First-principles data

We ran DFT (PBEsol) on GaAlP2 (Pmn21) and found that its cell volume per atom is 20.3 Å^3/atom.
When CdZn₃O₄ (No. 160) is calculated with TPSS (remark: doubtful: the gap is so narrow that the bands may be crossed or inverted), the theoretical energy gap is 0.14 eV. In the lab, CdZn3O4 (alloy, P63mc) shows a band gap of 2.46 eV (film, near-band-edge luminescence).
When Ba2BiNbO6 (Amm2) is calculated with MACE-MPA-0 (machine-learned potential), the lowest zone-centre optic mode frequency (negative when imaginary) is 20.45 cm^-1.
We ran DFT (PBE) on Mo3Mn3Pt2 (P-6m2) and found that its DOS within ~0.2 eV of EF is 0.966 states/eV per atom.
We ran DFT-LDA on Fe₄C (No. 221) (spins alternating (111) planes) (remark: doubtful) and found that its calculated density is 8.167 g/cm³ and its mean distance to the closest neighbouring atom is 1.966 Å.
When RuNiAl₂ (No. 123) is calculated with PET-OMat-S (machine-learned potential) (remark: without LO-TO splitting), the highest phonon wavenumber at q = 0 (without LO–TO splitting) is 379 cm^-1.
We ran revPBE on BaAl4 (I4/mmm) and found that its lowest zone-centre optic mode frequency (negative when imaginary) is 75.54 cm^-1.
We ran r2SCAN meta-GGA on Ga₅InN₆ (No. 10) (on the lattice of Sc5InN6) and found that its theoretical direct band gap is 0.916 eV.
We ran r2SCAN+rVV10 on Cd₄S₂SeTe (No. 156) (+3.6% shear strain between [0001] and [1-100]) and found that its theoretical energy gap is 0.31 eV.
We ran r2SCAN meta-GGA on MgRu₆As₂P₂ (No. 38) (+2% biaxial strain in the (001) plane) and found that its theoretical energy gap is 0.00 eV.
We ran MACE-MPA-0 (machine-learned potential) on ZrTaC₂ (No. 123) and found that its cell volume per atom is 12.1 Å^3/atom.
We ran CHGNet 0.3.0 (machine-learned potential) on Zr₃CN₂ (No. 71) (+2% uniaxial strain along [001]) and found that its cell volume per atom is 12.6 Å^3/atom.